compound	symmetry	system	functional	mean atomic volume [Å³ per atom]	expt.
Ta$_{5}$Hf$_{3}$C$_{8}$	R-3m	-	GGA-PBEsol	11.4	-
Hf1 Nb1 O4	Pmn2$_1$, orthorhombic	-	PET-OMat-S (machine-learned potential)	12.6	-
cubic perovskite BaMoO$_{3}$	-	-	CHGNet 0.3.0 (machine-learned potential)	14.3	-
MgSc$_{2}$GeO$_{6}$	P4/mmm	-	MACE-MPA-0 (machine-learned potential)	10.5	-
AgCu$_{2}$Ga	F-43m	-	GGA-PBE	14.4	-
TaNbN$_{2}$	Imm2	(001)-plane biaxial strain: -1.5%	DFT-LDA	10.2	-
rocksalt indium(III) nitride	-	-	GGA-PBEsol	12.5	InN (P63mc): volume = 15.39 Å³/atom (diffraction)
MgCd$_{2}$Se$_{2}$Te	P3m1	-	PET-OMAD-S (machine-learned potential)	29.6	-
Cd$_{2}$Al$_{3}$GaS$_{8}$	C2	-	r²SCAN	22.7	-
SrPbZrTiO6	Pmm2	-3% uniaxial strain along [001]	GGA-PBE	13.7	-
SiGe	Pmma	-	PET-OMAD-S (machine-learned potential)	21.2	-
ZnTaSbO$_{6}$	F-43m	-	LDA+U	12.9	-
PbVGe2	P4/mmm	-	optB86b-vdW	23.9	-
CoFePtNi$_{9}$	P4mm	-	MACE-MPA-0 (machine-learned potential)	11.5	-
K$_{2}$LiFeF$_{6}$	P-3m1	-	SevenNet-0 (machine-learned potential)	15.1	-
YSc$_{6}$InN$_{8}$	C2/m	under an applied pressure of 3 GPa	PET-MAD-S 1.6 (machine-learned potential)	11.7	-
HfZrN2	P-6m2	-	GGA-PBE	11.9	-
MgZnCl$_{4}$	C2/m	-	PBE+D3(BJ)	21.8	-
tungsten phosphide	P-6m2	+1% uniaxial strain parallel to [11-20]	SevenNet-l3i5 (machine-learned potential)	14.5	unstrained WP (Pnma): volume = 14.39 Å³/atom (diffraction)
Pt2IrNiGe4	Pm	at 1.5 GPa	GGA-PBE	15.6	-
HfNb$_{3}$O$_{8}$	Pmmm	(001)-plane biaxial strain: +0.8%	GGA-PBEsol	12.0	-
WSn$_{2}$	P6$_{2}$22	-	GGA-PBE	19.9	-
LaTiSc$_{2}$O$_{6}$	R32	-	GGA-PBEsol	12.3	-
In$_{2}$GaN$_{3}$	Imm2	-	RPBE	15.2	-
Y$_{2}$TaNbO$_{8}$	C2	-1.5% uniaxial strain parallel to [010]	r²SCAN	12.2	-
BaCrSb$_{2}$	I4/mmm	-	GGA-PBEsol	30.0	-
MgZnO$_{2}$	Pmc2$_{1}$	-0.8% uniaxial strain parallel to [100]	PET-MAD-S 1.6 (machine-learned potential)	11.8	-
InGaAlSb$_{3}$	Imm2	(100)-plane biaxial strain: +1%	PET-OMat-S (machine-learned potential)	32.6	-
Al$_{2}$AsSb	R3m	-	GGA-PBE	26.7	-
Ba2BiNbO6	P4/mmm	-	GGA-PBE	16.5	-
Au	Fm-3m	-	WC	17.1	volume = 16.88 Å³/atom (293 K, diffraction)
Ba$_{3}$HfTi$_{2}$O$_{9}$	P4/mmm	under an applied pressure of 3 GPa	GGA-PBEsol	13.0	-